Relaxed structures from a DFT study of Co on Pb's site in PbZrO3 (Pbam)

They can include metastable forms and reference structures, such as a clean host or a free molecule. Learned potentials proposed many of the starting structures, and made any amorphous part.

A periodic cell (CoO48Pb15Zr16, charge +1, atomic moments summing to 1.9 μB), relaxed in r2SCAN with forces of up to 0.21 eV/Å left:
80
Lattice="-5.9157 0 8.2202 5.9157 0 8.2202 0 11.8259 0" pbc="T T T"
O 0.296 2.699 1.813
O -0.116 8.884 1.765
Zr -1.506 1.435 2.095
Zr 1.479 4.476 2.113
Zr -1.425 7.343 2.07
O -0.083 5.789 2.176
O -0.091 11.701 2.411
Pb 1.826 7.484 4.048
O -1.254 1.859 4.098
O 1.56 4.038 4.096
Pb -1.74 4.374 4.086
O -1.66 7.682 4.112
O 1.346 9.974 4.117
Pb 1.2 1.48 4.243
Pb -1.165 10.353 4.181
O -0.031 11.785 5.792
O -2.929 0.007 5.931
O 2.885 5.934 5.856
O -3.038 5.951 5.902
O 2.913 0.066 6.047
O -0.113 5.789 6.047
Zr 1.428 4.455 6.138
Zr -1.552 1.481 6.181
Zr -1.416 7.366 6.183
Zr -4.37 10.441 6.157
Zr 1.554 10.357 6.169
O 3.199 3.107 6.316
O -2.638 3.2 6.286
O -3.123 8.752 6.337
O 0.259 2.739 6.358
O 2.828 8.778 6.438
O -0.143 8.965 6.41
O -1.189 1.214 8.218
O 4.909 1.425 8.217
Pb 1.263 1.534 8.215
Co -5.481 2.582 8.217
O -4.448 4.159 8.218
Pb -1.588 4.367 8.219
Pb 4.066 4.506 8.214
O 1.698 4.647 8.217
O 4.131 7.041 8.217
O -1.737 7.075 8.217
Pb 1.769 7.496 8.22
Pb -4.213 7.71 8.221
Pb 4.809 10.183 8.227
Pb -1.187 10.269 8.219
O -4.613 10.454 8.218
O 1.171 10.689 8.216
O 2.841 8.791 9.984
O -0.134 8.956 10.021
O 0.265 2.734 10.075
O 3.208 3.117 10.125
O -2.629 3.209 10.147
O -3.113 8.759 10.092
Zr -1.552 1.482 10.254
Zr 1.426 4.457 10.294
Zr -1.418 7.368 10.252
Zr -4.367 10.441 10.282
Zr 1.554 10.355 10.267
O 2.905 0.073 10.381
O -0.128 5.775 10.383
O -2.937 0.018 10.509
O -3.045 5.956 10.532
O 2.876 5.944 10.576
O -0.036 11.783 10.645
Pb 1.198 1.481 12.189
O -1.255 1.864 12.335
O 1.558 4.041 12.336
Pb -1.734 4.382 12.334
O -1.659 7.678 12.322
O 1.348 9.974 12.316
Pb -1.164 10.355 12.264
Pb 1.823 7.486 12.411
O -0.084 11.708 14.014
Zr -1.506 1.437 14.338
Zr 1.481 4.473 14.321
O -0.071 5.799 14.258
Zr -1.423 7.344 14.368
O 0.29 2.705 14.622
O -0.123 8.892 14.666

A periodic cell (CoO48Pb15Zr16, charge +1, atomic moments summing to 3.8 μB), relaxed in r2SCAN with forces of up to 0.14 eV/Å left:
80
Lattice="-5.9157 0 8.2202 5.9157 0 8.2202 0 11.8259 0" pbc="T T T"
O 0.35 2.658 1.813
O -0.115 8.88 1.757
Zr 1.485 4.495 2.114
Zr -1.428 7.342 2.069
O -0.099 5.776 2.187
O -0.1 11.7 2.406
O -1.256 1.857 4.095
O 1.559 4.044 4.099
Pb -1.737 4.361 4.076
Pb 1.826 7.479 4.06
O -1.658 7.689 4.113
O 1.341 9.971 4.114
Pb 1.189 1.489 4.21
Pb -1.168 10.36 4.173
O 2.875 5.947 5.846
O -0.039 11.779 5.792
O -2.941 0.018 5.935
O -3.042 5.959 5.893
O 2.902 0.07 6.02
Zr 4.393 1.427 6.128
Zr 1.425 4.456 6.142
O -0.108 5.796 6.059
Zr -1.547 1.482 6.178
Zr -1.415 7.371 6.184
Zr -4.371 10.438 6.159
Zr 1.544 10.354 6.166
O 3.223 3.127 6.291
O -2.646 3.195 6.281
O -3.118 8.761 6.349
O 0.263 2.739 6.362
O 2.83 8.782 6.441
O -0.138 8.96 6.418
O -1.188 1.204 8.218
O 4.822 1.422 8.217
Pb 1.255 1.536 8.216
Co -5.382 2.496 8.217
O -4.403 4.249 8.218
Pb -1.633 4.382 8.221
Pb 4.085 4.485 8.217
O 1.736 4.643 8.217
O 4.127 7.017 8.217
O -1.746 7.06 8.217
Pb 1.768 7.485 8.221
Pb -4.214 7.689 8.221
Pb 4.804 10.186 8.226
Pb -1.19 10.285 8.219
O -4.623 10.483 8.217
O 1.175 10.7 8.216
O 2.843 8.795 9.981
O -0.129 8.952 10.012
O 0.269 2.735 10.073
O 3.229 3.135 10.148
O -3.108 8.769 10.078
O -2.638 3.203 10.152
Zr 4.393 1.425 10.306
Zr -1.548 1.483 10.257
Zr 1.424 4.459 10.291
Zr -1.417 7.373 10.252
Zr -4.369 10.439 10.278
Zr 1.545 10.353 10.269
O 2.896 0.076 10.408
O -0.123 5.783 10.371
O -2.949 0.028 10.504
O -3.049 5.965 10.54
O 2.866 5.958 10.585
O -0.044 11.776 10.643
Pb 1.189 1.49 12.223
O -1.256 1.861 12.338
O 1.559 4.046 12.333
O -1.657 7.687 12.321
O 1.343 9.972 12.318
Pb -1.167 10.36 12.271
Pb -1.735 4.368 12.351
Pb 1.822 7.481 12.397
O -0.094 11.705 14.02
O -0.088 5.785 14.246
Zr 1.487 4.492 14.321
Zr -1.425 7.342 14.368
O 0.346 2.661 14.621
O -0.12 8.886 14.674

A periodic cell (CoO48Pb15Zr16, charge +3, atomic moments summing to 1.9 μB), relaxed in r2SCAN with forces of up to 0.21 eV/Å left:
80
Lattice="-5.9157 0 8.2202 5.9157 0 8.2202 0 11.8259 0" pbc="T T T"
O 0.255 2.73 1.722
O -0.256 9.095 1.867
Zr -1.415 7.359 2.04
O 0.234 0.218 2.198
O 0.023 5.88 2.201
O 1.283 10.011 4.049
O -1.124 1.867 4.111
O 1.592 3.755 4.118
Pb 1.849 7.467 4.082
O -1.596 7.757 4.092
Pb -1.215 10.242 4.13
Pb -1.776 4.432 4.155
Pb 1.076 1.636 4.622
O -0.051 0.03 5.723
O 2.608 0.413 5.705
O 2.89 5.947 5.692
O -3.001 5.976 5.811
O -3.029 0.068 5.906
O -0.066 5.834 6.069
Zr -1.422 7.39 6.133
Zr 1.512 10.354 6.105
Zr -1.635 1.458 6.229
Zr 4.449 1.514 6.211
Zr 1.489 4.526 6.217
Zr -4.384 10.388 6.161
O -2.677 3.196 6.277
O 3.282 3.252 6.32
O -3.089 8.785 6.335
O 2.836 8.837 6.279
O -0.163 9.061 6.327
O 0.33 2.739 6.386
Pb -4.154 7.505 8.091
Pb 4.744 10.294 8.147
O -1.142 1.138 8.165
O 4.332 1.145 8.199
Pb 1.3 1.49 8.246
Pb -1.709 4.526 8.152
O 1.836 4.736 8.219
O -4.104 4.798 8.22
O -1.789 7.012 8.188
O 4.154 7.059 8.192
O -4.714 10.431 8.182
O 1.273 10.72 8.162
Pb 4.225 4.393 8.265
Pb 1.732 7.474 8.322
Pb -1.141 10.305 8.273
O -3.078 2.737 9.936
O -0.109 8.917 9.92
O 0.127 2.878 10.024
O -3.116 8.689 10.044
O 2.785 8.726 10.031
Co -4.381 1.456 10.059
O 3.183 3.11 10.123
Zr 4.354 1.462 10.225
Zr -4.435 4.494 10.246
Zr -4.391 10.248 10.221
O -3.112 0.138 10.263
Zr -1.392 1.468 10.265
Zr 1.453 4.45 10.296
O 0.085 5.952 10.326
Zr -1.387 7.345 10.259
Zr 1.571 10.361 10.278
O -0.084 11.713 10.479
O 3.04 11.765 10.507
O -2.868 5.737 10.634
O 2.97 5.945 10.608
O -1.307 1.8 12.277
O 1.635 4.104 12.328
Pb 1.781 7.37 12.322
O -1.614 7.707 12.282
O 1.268 10.007 12.299
Pb -1.117 10.293 12.354
Pb 1.168 1.576 12.502
Pb -1.615 4.399 12.524
O -0.159 11.72 14.069
O -0.075 5.821 14.222
O 0.192 2.794 14.402
Zr 1.431 4.419 14.422
Zr -1.422 7.375 14.368
O -0.151 8.937 14.515

A periodic cell (CoO48Pb15Zr16, charge +3, atomic moments summing to 3.7 μB), relaxed in r2SCAN with forces of up to 0.12 eV/Å left:
80
Lattice="-5.9157 0 8.2202 5.9157 0 8.2202 0 11.8259 0" pbc="T T T"
O 0.572 2.146 1.115
O -0.058 8.903 1.633
O -0.116 5.7 2.109
Zr -1.381 7.333 2.072
Zr 1.471 10.403 2.101
O -0.131 11.697 2.6
O -1.237 1.921 4.073
O 1.51 4.101 4.055
Pb -1.749 4.339 4.093
Pb 1.77 7.369 4.115
O -1.644 7.716 4.103
O 1.495 9.957 4.109
Pb 1.185 1.406 4.224
Pb -1.332 10.382 4.288
O -3.095 6.031 5.844
O -0.003 11.808 5.771
O 2.861 0.086 5.914
O 2.83 6.076 5.858
O -2.837 11.77 5.974
Zr 4.253 1.496 6.067
Zr 1.425 4.455 6.117
O -0.1 5.837 6.076
Zr -1.533 1.498 6.16
Zr -4.457 4.416 6.213
Zr -1.437 7.363 6.168
Zr 1.522 10.333 6.175
Zr -4.392 10.409 6.166
O -2.694 3.175 6.29
O 3.222 3.204 6.263
O 0.262 2.762 6.352
O -0.15 8.986 6.366
O -3.075 8.902 6.572
O 2.937 8.886 6.581
Co -5.407 1.226 7.855
O 4.479 1.01 8.185
O -1.196 1.213 8.208
Pb 1.228 1.499 8.222
Pb -1.639 4.416 8.159
Pb 4.229 4.426 8.207
O 1.795 4.68 8.216
O -4.024 4.786 8.216
O -1.717 7.022 8.231
O 4.156 6.99 8.222
Pb 1.818 7.371 8.201
Pb -4.19 7.475 8.211
Pb 4.525 10.105 8.243
Pb -1.284 10.296 8.174
O 1.21 10.709 8.236
O -4.796 11.329 8.311
O -3.083 8.853 9.945
O 2.921 8.874 9.945
O 0.29 2.736 10.117
Zr -1.558 1.455 10.233
O -2.647 3.196 10.185
O 3.325 3.154 10.157
Zr -4.359 4.474 10.225
O -0.186 9.019 10.17
Zr 4.381 1.349 10.296
Zr 1.454 4.441 10.272
Zr -1.429 7.372 10.25
Zr 1.509 10.345 10.28
O -0.088 5.822 10.443
O 2.867 0.095 10.503
O -2.881 11.753 10.542
O -0.02 0.001 10.599
O -3.068 5.987 10.621
O 2.842 6.035 10.6
Pb -1.368 10.299 12.043
Pb 1.201 1.493 12.152
O -1.236 1.836 12.334
Pb -1.707 4.385 12.262
Pb 1.792 7.277 12.326
O -1.701 7.773 12.337
O 1.56 4.095 12.358
O 1.345 10.163 12.41
O -0.087 5.804 14.255
O 0.167 0.327 14.431
Zr -1.398 7.368 14.372
O -0.092 9.002 14.8
O 0.224 2.733 14.983

A periodic cell (CoO48Pb15Zr16, charge -1), relaxed in r2SCAN with forces of up to 0.15 eV/Å left:
80
Lattice="-5.9157 0 8.2202 5.9157 0 8.2202 0 11.8259 0" pbc="T T T"
O 0.282 2.725 1.929
O -0.124 8.92 1.897
Zr 1.436 4.426 2.071
Zr -1.416 7.337 2.085
O -0.058 5.82 2.162
O -0.079 11.708 2.428
Pb 1.808 7.425 4.04
O -1.305 1.827 4.087
O 1.637 4.056 4.109
O -1.679 7.69 4.119
O 1.358 9.977 4.12
Pb -1.15 10.353 4.091
Pb 1.181 1.54 4.171
Pb -1.739 4.327 4.244
O -3.041 5.946 5.85
O -0.065 11.746 5.801
O 2.819 6.028 5.942
O -2.958 0.014 5.962
O -0.146 5.752 5.954
O 2.929 0.066 6.064
Zr -1.534 1.437 6.165
Zr 4.444 1.457 6.189
O -2.612 3.199 6.226
Zr 1.45 4.447 6.164
Zr -1.417 7.339 6.176
Zr -4.378 10.425 6.163
Zr 1.558 10.381 6.16
O 0.272 2.706 6.252
O 3.182 3.107 6.42
O -3.104 8.748 6.372
O 2.855 8.836 6.445
O -0.106 8.898 6.466
O -1.193 1.313 8.218
O 4.894 1.373 8.216
Pb 1.281 1.628 8.217
Co -5.599 2.781 8.217
O -4.269 4.308 8.218
Pb -1.653 4.318 8.22
Pb 4.223 4.415 8.218
O 1.384 4.534 8.216
O -1.752 7.023 8.218
O 4.278 7.317 8.217
Pb 1.827 7.496 8.226
Pb -4.18 7.676 8.222
Pb 4.722 10.05 8.223
Pb -1.141 10.222 8.218
O -4.641 10.38 8.217
O 1.178 10.704 8.216
O 3.184 3.111 10.013
O 2.862 8.844 9.982
O -0.099 8.892 9.963
O -3.095 8.757 10.056
Zr 4.444 1.457 10.245
O 0.276 2.704 10.179
O -2.608 3.204 10.209
Zr -1.535 1.439 10.272
Zr 1.45 4.448 10.27
Zr -1.418 7.34 10.261
Zr -4.376 10.426 10.273
Zr 1.557 10.383 10.274
O 2.925 0.07 10.365
O -2.963 0.022 10.476
O -0.154 5.745 10.475
O 2.812 6.037 10.479
O -3.048 5.952 10.586
O -0.067 11.745 10.634
Pb -1.736 4.332 12.194
Pb 1.179 1.541 12.263
O -1.302 1.83 12.348
O 1.636 4.06 12.324
O -1.678 7.69 12.315
O 1.359 9.975 12.313
Pb 1.806 7.427 12.413
Pb -1.152 10.352 12.35
O -0.075 11.711 14.002
O -0.053 5.825 14.271
Zr 1.436 4.425 14.364
Zr -1.417 7.338 14.352
O 0.284 2.724 14.505
O -0.128 8.924 14.531

A periodic cell (CoO48Pb15Zr16, charge -1, atomic moments summing to 2 μB), relaxed in r2SCAN with forces of up to 0.16 eV/Å left:
80
Lattice="-5.9157 0 8.2202 5.9157 0 8.2202 0 11.8259 0" pbc="T T T"
O -0.144 8.936 1.838
O 0.244 2.759 1.901
Zr 1.455 4.443 2.049
Zr -1.412 7.35 2.068
O -0.025 5.848 2.166
O -0.068 11.723 2.432
Pb 1.814 7.412 4.045
O -1.308 1.825 4.108
O 1.643 4.061 4.104
O -1.656 7.712 4.11
O 1.345 9.963 4.112
Pb -1.172 10.371 4.108
Pb 1.17 1.51 4.202
Pb -1.774 4.326 4.169
O -3.006 5.941 5.795
O -0.043 11.766 5.794
O 2.885 5.959 5.892
O 2.924 0.039 5.96
O -0.099 5.8 6.004
O -2.938 11.817 5.969
Zr 1.436 4.453 6.146
Zr 1.551 10.364 6.15
Zr 4.424 1.437 6.188
Zr -1.546 1.45 6.173
Zr -1.421 7.356 6.165
Zr -4.376 10.412 6.165
O 0.268 2.723 6.293
O -2.644 3.182 6.264
O 3.192 3.101 6.369
O -3.131 8.728 6.368
O 2.823 8.789 6.445
O -0.135 8.935 6.454
O 4.655 1.145 8.217
O -1.17 1.236 8.218
Pb 1.273 1.595 8.216
Co -5.502 2.635 8.215
Pb -1.694 4.397 8.219
Pb 4.129 4.423 8.219
O -4.087 4.607 8.217
O 1.621 4.582 8.216
O -1.774 7.024 8.217
O 4.2 7.127 8.217
Pb 1.808 7.5 8.226
Pb -4.192 7.599 8.223
Pb 4.758 10.207 8.223
Pb -1.149 10.268 8.219
O -4.662 10.47 8.217
O 1.195 10.707 8.217
O 2.832 8.799 9.981
O -0.126 8.927 9.974
O 0.273 2.72 10.141
O 3.196 3.106 10.066
O -3.121 8.737 10.06
Zr 4.425 1.437 10.246
O -2.641 3.187 10.169
Zr -1.547 1.452 10.264
Zr 1.435 4.454 10.288
Zr -1.421 7.356 10.27
Zr -4.376 10.412 10.271
Zr 1.552 10.367 10.287
O -0.107 5.793 10.427
O 2.919 0.045 10.472
O 2.875 5.97 10.53
O -2.945 11.825 10.469
O -3.012 5.947 10.639
O -0.046 11.763 10.639
Pb 1.169 1.51 12.233
O -1.307 1.825 12.326
O 1.644 4.064 12.329
Pb -1.775 4.334 12.267
O -1.654 7.712 12.324
O 1.346 9.961 12.321
Pb -1.173 10.373 12.336
Pb 1.814 7.415 12.404
O -0.063 11.726 13.999
O -0.019 5.855 14.265
Zr 1.455 4.444 14.386
Zr -1.413 7.352 14.37
O 0.243 2.761 14.531
O -0.149 8.941 14.592

A periodic cell (CoO48Pb15Zr16, charge -3), relaxed in r2SCAN with forces of up to 0.13 eV/Å left:
80
Lattice="-5.9157 0 8.2202 5.9157 0 8.2202 0 11.8259 0" pbc="T T T"
O 0.239 2.683 1.909
O -0.177 8.965 1.899
O 0.014 5.859 2.047
Zr -1.405 7.334 2.07
O -0.044 11.73 2.46
O 1.612 4.068 4.038
Pb 1.802 7.337 3.993
O -1.341 1.776 4.129
O -1.624 7.698 4.101
O 1.346 9.96 4.109
Pb -1.164 10.376 4.066
Pb 1.149 1.548 4.157
Pb -1.864 4.343 4.247
O -2.977 5.927 5.764
O -0.042 11.752 5.814
O 2.888 5.949 5.862
O -0.087 5.801 6.007
O -2.942 11.799 6.009
O 2.956 11.812 5.958
Zr 1.454 4.426 6.128
Zr -1.411 7.357 6.15
Zr 1.558 10.363 6.131
Zr -1.547 1.433 6.175
Zr 4.438 1.45 6.207
Zr -4.382 10.393 6.169
O 0.25 2.712 6.262
O 3.133 3.054 6.327
O -3.139 8.706 6.32
O -2.653 3.17 6.351
Zr -4.479 4.348 6.391
O 2.802 8.759 6.425
O -0.131 8.933 6.448
O 4.66 1.012 8.217
O -1.127 1.192 8.218
Pb 1.26 1.632 8.215
Co -5.831 2.625 8.215
Pb 4.253 4.411 8.218
Pb -1.524 4.464 8.218
O 1.432 4.491 8.216
O -3.769 5.096 8.217
O -1.715 7.096 8.217
O 4.227 7.287 8.218
Pb -4.162 7.499 8.218
Pb 1.816 7.5 8.218
Pb 4.732 10.172 8.22
Pb -1.116 10.256 8.217
O -4.694 10.469 8.217
O 1.211 10.678 8.217
Zr -4.478 4.347 10.045
O 2.804 8.76 10.009
O -0.131 8.933 9.988
O 3.132 3.054 10.109
O -2.65 3.173 10.081
O -3.138 8.707 10.114
Zr 4.438 1.45 10.228
O 0.249 2.712 10.171
Zr -1.546 1.434 10.26
Zr 1.453 4.425 10.306
Zr -1.412 7.358 10.285
Zr -4.38 10.394 10.266
Zr 1.558 10.363 10.302
O -0.092 5.797 10.424
O -2.94 11.801 10.428
O 2.961 11.807 10.479
O 2.886 5.951 10.57
O -0.039 11.756 10.623
O -2.979 5.928 10.669
Pb -1.861 4.347 12.188
Pb 1.148 1.549 12.28
O -1.342 1.779 12.306
O -1.623 7.698 12.334
O 1.344 9.959 12.324
O 1.609 4.071 12.395
Pb 1.803 7.336 12.443
Pb -1.162 10.373 12.366
O -0.045 11.73 13.972
O 0.015 5.86 14.388
Zr -1.405 7.334 14.366
O 0.241 2.683 14.523
O -0.178 8.965 14.536

A periodic cell (CoO48Pb15Zr16, charge -2, atomic moments summing to 1.1 μB), relaxed in r2SCAN with forces of up to 0.16 eV/Å left:
80
Lattice="-5.9157 0 8.2202 5.9157 0 8.2202 0 11.8259 0" pbc="T T T"
O 0.298 2.685 1.941
O -0.151 8.943 1.881
O -0.036 5.829 2.115
Zr -1.412 7.347 2.07
O -0.058 11.715 2.44
Pb 1.81 7.393 4.049
O -1.33 1.795 4.12
O 1.631 4.067 4.08
O -1.649 7.704 4.111
O 1.352 9.961 4.109
Pb -1.169 10.377 4.073
Pb 1.177 1.53 4.173
Pb -1.803 4.33 4.208
O -3.013 5.93 5.775
O -0.049 11.741 5.806
O 2.944 0.02 5.946
O 2.865 5.975 5.878
O -0.105 5.79 5.988
O -2.938 11.805 5.993
Zr 1.562 10.378 6.138
Zr -1.542 1.44 6.173
Zr 4.45 1.455 6.191
Zr -4.476 4.399 6.226
Zr 1.447 4.44 6.151
Zr -1.42 7.352 6.157
Zr -4.371 10.396 6.17
O 0.274 2.7 6.254
O -2.646 3.173 6.296
O 3.183 3.097 6.356
O -3.127 8.716 6.369
O 2.812 8.776 6.421
O -0.123 8.909 6.467
O 4.607 1.075 8.217
O -1.143 1.224 8.218
Pb 1.28 1.641 8.216
Co -5.756 2.555 8.216
Pb -1.625 4.413 8.217
Pb 4.236 4.417 8.217
O 1.437 4.491 8.217
O -3.967 4.792 8.217
O -1.767 7.014 8.217
O 4.237 7.274 8.217
Pb -4.16 7.515 8.22
Pb 1.807 7.523 8.22
Pb 4.751 10.167 8.221
Pb -1.123 10.26 8.217
O -4.687 10.467 8.217
O 1.215 10.684 8.217
O 2.816 8.78 10.012
O -0.12 8.907 9.967
O 3.184 3.099 10.079
O -2.643 3.178 10.137
O -3.122 8.72 10.063
Zr 4.45 1.455 10.243
O 0.275 2.699 10.178
Zr -4.475 4.4 10.209
Zr -1.541 1.442 10.263
Zr 1.446 4.44 10.284
Zr -1.42 7.353 10.278
Zr -4.37 10.398 10.265
Zr 1.562 10.379 10.296
O -0.11 5.785 10.443
O -2.938 11.809 10.444
O 2.945 0.019 10.488
O 2.861 5.979 10.552
O -0.048 11.743 10.63
O -3.016 5.934 10.658
Pb -1.801 4.335 12.227
Pb 1.177 1.53 12.262
O -1.33 1.798 12.314
O -1.648 7.704 12.323
O 1.351 9.959 12.324
O 1.629 4.069 12.354
Pb 1.81 7.392 12.393
Pb -1.167 10.376 12.363
O -0.056 11.716 13.992
O -0.034 5.831 14.319
Zr -1.412 7.348 14.366
O 0.299 2.683 14.493
O -0.154 8.945 14.552

A periodic cell (CoO48Pb15Zr16, charge -2, atomic moments summing to 2.7 μB), relaxed in r2SCAN with forces of up to 0.11 eV/Å left:
80
Lattice="-5.9157 0 8.2202 5.9157 0 8.2202 0 11.8259 0" pbc="T T T"
O -0.121 8.936 1.874
O 0.276 2.728 1.96
Zr 1.443 4.447 2.048
Zr -1.395 7.369 2.087
O -0.014 5.869 2.223
O -0.078 11.699 2.404
O -1.369 1.77 4.078
O 1.663 4.074 4.124
Pb 1.815 7.4 4.063
O -1.647 7.729 4.124
O 1.359 9.974 4.116
Pb -1.159 10.394 4.099
Pb 1.185 1.583 4.174
Pb -1.755 4.335 4.24
O -3 5.936 5.795
O -0.061 11.731 5.829
O 2.873 5.991 5.869
O 2.949 0.022 6
O -0.093 5.792 5.996
O -2.927 11.812 6.004
O 0.272 2.679 6.105
Zr 4.433 1.442 6.203
Zr -1.531 1.454 6.155
O -2.638 3.192 6.225
Zr 1.473 4.451 6.187
Zr -1.409 7.356 6.17
Zr -4.367 10.421 6.154
Zr 1.56 10.382 6.157
O 3.142 3.067 6.437
O -3.118 8.733 6.376
O 2.831 8.784 6.436
O -0.117 8.912 6.459
O 4.733 1.122 8.216
O -1.181 1.385 8.218
Pb 1.258 1.737 8.22
Co -5.577 2.741 8.218
O 1.003 4.19 8.216
Pb -1.616 4.386 8.22
Pb 4.105 4.502 8.218
O -4.156 4.562 8.217
O -1.758 7.045 8.217
O 4.288 7.216 8.217
Pb 1.858 7.52 8.219
Pb -4.18 7.636 8.224
Pb -1.115 10.248 8.221
Pb 4.781 10.219 8.226
O -4.657 10.426 8.217
O 1.212 10.636 8.216
O 3.145 3.071 9.997
O -3.102 8.748 10.049
O 2.842 8.792 9.992
O -0.107 8.902 9.97
Zr 4.431 1.441 10.231
O -2.63 3.2 10.207
Zr 1.474 4.455 10.245
Zr -1.531 1.454 10.282
O 0.281 2.672 10.324
Zr -1.41 7.357 10.268
Zr -4.365 10.421 10.283
Zr 1.56 10.38 10.278
O -2.937 -0.001 10.435
O 2.94 0.029 10.425
O -0.105 5.779 10.434
O -3.01 5.947 10.636
O 2.868 5.996 10.567
O -0.068 11.725 10.601
Pb -1.755 4.339 12.192
Pb 1.188 1.587 12.258
O 1.659 4.074 12.307
O -1.647 7.726 12.311
O 1.36 9.974 12.316
Pb -1.159 10.392 12.347
O -1.364 1.779 12.355
Pb 1.815 7.405 12.393
O -0.07 11.706 14.023
O -0.004 5.879 14.21
Zr 1.445 4.445 14.388
Zr -1.394 7.369 14.351
O 0.275 2.73 14.477
O -0.132 8.946 14.554

A periodic cell (CoO48Pb15Zr16, atomic moments summing to 1 μB), relaxed in r2SCAN with forces of up to 0.24 eV/Å left:
80
Lattice="-5.9157 0 8.2202 5.9157 0 8.2202 0 11.8259 0" pbc="T T T"
O -0.123 8.9 1.79
O 0.265 2.747 1.854
Zr 1.453 4.464 2.096
Zr -1.427 7.349 2.068
O -0.073 5.814 2.176
O -0.082 11.706 2.42
Pb 1.82 7.453 4.049
O -1.265 1.841 4.093
O 1.593 4.054 4.107
Pb -1.767 4.335 4.109
O -1.67 7.695 4.112
O 1.352 9.973 4.118
Pb 1.185 1.512 4.221
Pb -1.165 10.363 4.161
O -0.035 11.776 5.79
O -3.035 5.95 5.871
O 2.866 5.961 5.873
O -2.922 11.819 5.936
O -0.113 5.797 6.021
O 2.921 0.061 6.05
Zr 4.427 1.443 6.163
Zr -1.547 1.47 6.173
O -2.643 3.186 6.243
Zr 1.419 4.458 6.151
Zr -1.421 7.36 6.18
Zr -4.371 10.434 6.158
Zr 1.556 10.364 6.164
O 0.265 2.726 6.323
O 3.198 3.114 6.331
O -3.123 8.749 6.353
O -0.141 8.953 6.425
O 2.83 8.793 6.455
O -1.187 1.237 8.218
O 4.865 1.371 8.217
Pb 1.263 1.56 8.216
Co -5.511 2.655 8.217
O -4.303 4.281 8.218
Pb -1.721 4.357 8.218
Pb 4.092 4.456 8.217
O 1.658 4.614 8.218
O -1.753 7.057 8.218
O 4.157 7.079 8.217
Pb 1.783 7.496 8.222
Pb -4.212 7.693 8.223
Pb 4.794 10.189 8.226
Pb -1.178 10.255 8.219
O -4.622 10.45 8.218
O 1.167 10.703 8.216
O 2.843 8.805 9.971
O -0.13 8.944 10.003
O 0.27 2.721 10.112
O 3.205 3.122 10.109
O -3.113 8.758 10.076
O -2.636 3.194 10.192
Zr 4.426 1.441 10.272
Zr -1.547 1.471 10.263
Zr 1.417 4.46 10.284
Zr -1.422 7.363 10.259
Zr -4.369 10.435 10.282
Zr 1.554 10.363 10.271
O 2.913 0.068 10.379
O -0.126 5.784 10.411
O -2.931 0.005 10.503
O -3.042 5.956 10.565
O 2.857 5.97 10.556
O -0.04 11.773 10.646
Pb 1.186 1.512 12.211
O -1.264 1.845 12.341
O 1.592 4.057 12.326
Pb -1.763 4.347 12.32
O -1.668 7.695 12.324
O 1.353 9.974 12.316
Pb -1.166 10.362 12.286
Pb 1.814 7.455 12.407
O -0.075 11.713 14.007
Zr 1.455 4.462 14.34
O -0.063 5.823 14.258
Zr -1.425 7.35 14.369
O 0.261 2.751 14.581
O -0.13 8.908 14.642

A periodic cell (CoO48Pb15Zr16, atomic moments summing to 3 μB), relaxed in r2SCAN with forces of up to 0.14 eV/Å left:
80
Lattice="-5.9157 0 8.2202 5.9157 0 8.2202 0 11.8259 0" pbc="T T T"
O 0.294 2.729 1.82
O -0.125 8.904 1.79
Zr 1.474 4.482 2.09
Zr -1.42 7.35 2.065
O -0.069 5.811 2.174
O -0.088 11.708 2.417
O -1.264 1.845 4.094
O 1.593 4.059 4.104
Pb -1.756 4.333 4.083
Pb 1.822 7.449 4.073
O -1.659 7.706 4.11
O 1.341 9.965 4.115
Pb 1.182 1.506 4.205
Pb -1.171 10.362 4.15
O -3.027 5.959 5.847
O -0.04 11.773 5.788
O -2.933 0.001 5.944
O 2.879 5.952 5.862
O 2.906 0.057 5.995
O -0.091 5.814 6.03
Zr 1.422 4.457 6.148
Zr 4.399 1.421 6.154
Zr -1.547 1.469 6.173
O -2.642 3.185 6.241
Zr -1.419 7.362 6.175
Zr -4.372 10.426 6.16
Zr 1.541 10.355 6.16
O 0.276 2.723 6.322
O 3.216 3.122 6.312
O -3.118 8.755 6.368
O 2.821 8.78 6.441
O -0.143 8.957 6.432
O -1.182 1.227 8.218
O 4.744 1.262 8.217
Pb 1.255 1.55 8.216
Co -5.44 2.487 8.217
O -4.181 4.42 8.217
Pb -1.739 4.377 8.217
Pb 4.114 4.445 8.218
O 1.715 4.619 8.217
O -1.763 7.048 8.217
O 4.148 7.05 8.217
Pb 1.784 7.483 8.223
Pb -4.203 7.651 8.221
Pb 4.794 10.216 8.223
Pb -1.184 10.272 8.22
O -4.643 10.483 8.217
O 1.181 10.708 8.216
O 2.831 8.791 9.986
O -0.135 8.949 9.997
O 0.28 2.72 10.11
O 3.221 3.129 10.125
O -3.11 8.763 10.06
O -2.637 3.191 10.192
Zr 4.399 1.42 10.28
Zr -1.547 1.47 10.262
Zr 1.421 4.459 10.286
Zr -1.42 7.364 10.261
Zr -4.371 10.427 10.277
Zr 1.54 10.354 10.275
O 2.899 0.063 10.434
O -0.102 5.804 10.402
O -2.939 0.009 10.494
O -3.035 5.965 10.586
O 2.871 5.961 10.568
O -0.045 11.77 10.646
Pb 1.181 1.508 12.227
O -1.263 1.847 12.339
O 1.594 4.06 12.329
Pb -1.754 4.339 12.348
O -1.659 7.705 12.324
O 1.343 9.966 12.319
Pb -1.172 10.362 12.293
Pb 1.82 7.451 12.379
O -0.083 11.713 14.012
Zr 1.475 4.481 14.345
O -0.061 5.818 14.257
Zr -1.419 7.351 14.372
O 0.292 2.731 14.614
O -0.131 8.91 14.641
